DFT results

Q: What does DFT (r2SCAN) give for LiGaH4 (space group P3121)?
A: The shear modulus μ is 4.3 GPa and the E is 11 GPa.

Task: estimate the DFT (r2SCAN) result for MgCoGe2 (space group Pnma).
Answer: atomic volume 15.2 Å³ per atom

Q: What does hybrid DFT (HSE06) give for LiCuS (space group C2/c)?
A: The formation energy per atom is -0.88 eV atom⁻¹.

Task: estimate the DFT (r2SCAN) result for CoBeSi (space group Imm2) (no spin).
Answer: formation energy per atom -0.32 eV atom⁻¹

Q: What does DFT-PBE give for TaMnCo2As2 (space group I-42d)?
A: The formation energy per atom is -0.31 eV atom⁻¹.

Q: What does r²SCAN+D4 give for bismuth trichloride (BiCl3) (space group Pnma)?
A: The atomic volume is 26.6 Å³ per atom.
Experimentally, BiCl3 (Pna21) has a volume of 27.58 Å³/atom (diffraction).

Task: estimate the DFT (r2SCAN) result for potassium metaarsenate (KAsO3) (space group P212121).
Answer: formation energy per atom -1.66 eV atom⁻¹

Task: estimate the hybrid DFT (HSE06) result for InHfTaO6 (space group P312).
Answer: formation energy per atom -2.69 eV atom⁻¹

Q: What does DFT (r2SCAN) give for BaZnAsF (space group P4/nmm)?
A: The theoretical Eg^dir is 0.59 eV.

Q: What does hybrid DFT (HSE06) give for CsBiF4 (space group P-3m1)?
A: The total magnetic moment per atom is 0.00 Bohr magnetons per atom.

Q: What does DFT (r2SCAN) give for LaMnGeO (space group P4/nmm)?
A: The formation energy per atom is -1.82 eV atom⁻¹.

Task: estimate the DD-RSH-CAM with spin-orbit coupling result for CsSrH3 (space group Pm-3m).
Answer: theoretical band gap 5.38 eV

Q: What does DFT (r2SCAN) give for HfAuAl (space group P3m1)?
A: The theoretical band gap is 0.00 eV.

Q: What does HSEsol give for CaLuCuS3 (space group R3m)?
A: The atomic volume is 20.3 Å³ per atom.

Task: estimate the DFT (r2SCAN) result for SrMgTl (space group Imm2).
Answer: formation energy per atom -0.34 eV atom⁻¹

Task: estimate the r²SCAN with spin-orbit coupling result for Ca2BiO2(AsO4) (space group Cmc21).
Answer: VB-edge spin splitting Δv from r2SCAN 0.000 meV, r2SCAN-calculated Rashba SOC parameter α of the VB edge 0.01 eV Å, r2SCAN spin splitting at the conduction band minimum 78 meV and valley splitting at the valence band maximum (r2SCAN) 0.000 meV

Task: estimate the hybrid DFT (HSE06) result for KLiF2 (space group Pna21).
Answer: theoretical Eg^dir 8.67 eV

Q: What does DFT (r2SCAN) give for magnesium cobalt sulfide (MgCo2S4) (space group R-3m)?
A: The atomic volume is 18.7 Å³ per atom.

Task: estimate the DD-r²SCANH with spin-orbit coupling result for LuBi2O4Br (space group P4/mmm).
Answer: theoretical band gap 2.61 eV

Task: estimate the DFT (r2SCAN) result for YMgTa2N4 (space group Pnnm).
Answer: density ρ 9.80 g/cm^3, E_compound − E_competing phases 69 meV/atom, cohesive energy 6.59 eV atom⁻¹ and DOS at the Fermi level 0.27 per eV per atom

Q: What does hybrid DFT (HSE06) give for CoAlO3 (space group R3c)?
A: The bulk modulus K at the HSE06 level is 269 GPa, the modulus of rigidity from HSE06 is 171 GPa and the elastic modulus E at the HSE06 level is 424 GPa.

Task: estimate the r²SCAN+rVV10 result for Sc(SO4)Br (space group P4/nmm).
Answer: total magnetic moment per atom 0.00 Bohr magnetons per atom

Q: What does r²SCAN+rVV10 give for NiMn2Cr2Se6 (space group P-3m1)?
A: The atomic volume is 19.4 Å³ per atom.

Q: What does DFT (r2SCAN) give for K2V2As2O (space group I4/mmm) (remark: the magnetic order is undecided)?
A: The total magnetic moment per atom is 0.55 Bohr magnetons per atom.

Q: What does PBEsol, Reuss's bound at 300 K give for Rb2PtC2 (space group P-3m1)?
A: The PBEsol-calculated K_Reuss at 300 K is 24.7 GPa.

Q: What does r²SCAN+D3 give for Cd(OH)2·H2O (space group Pmn21)?
A: The density ρ is 3.95 g/cm^3 and the E_compound − E_competing phases is 8 meV/atom.

Q: What does DFT (r2SCAN) give for LiEu4InN2 (space group P-6m2)?
A: The atomic volume is 24.7 Å³ per atom.

Task: estimate the hybrid DFT (HSE06) result for Sillén-type BaBiO2Br (space group Cmcm).
Answer: theoretical Eg^dir 4.33 eV

Q: What does r²SCAN+rVV10, under hydrostatic pressure give for Rb2ScSbSe4 (space group P2/m)?
A: The bulk modulus under hydrostatic pressure is 42 GPa.

Q: What does hybrid DFT (HSE06) give for copper diphosphide (CuP2) (space group P21/c)?
A: The theoretical Eg^dir is 1.60 eV, the density ρ is 4.29 g/cm^3 and the E_compound − E_competing phases is -40 meV/atom.
Experiment gives it a density of 4.2 g/cm³.

Q: What does DFT-PBE give for Ti3VFe2P3 (space group Amm2)?
A: The formation energy per atom is -1.06 eV atom⁻¹.

Task: estimate the r²SCAN linear response, mean field result for PbBiCuFe2Se6 (space group Cm).
Answer: mean-field T_N from linear-response exchange constants 1064 K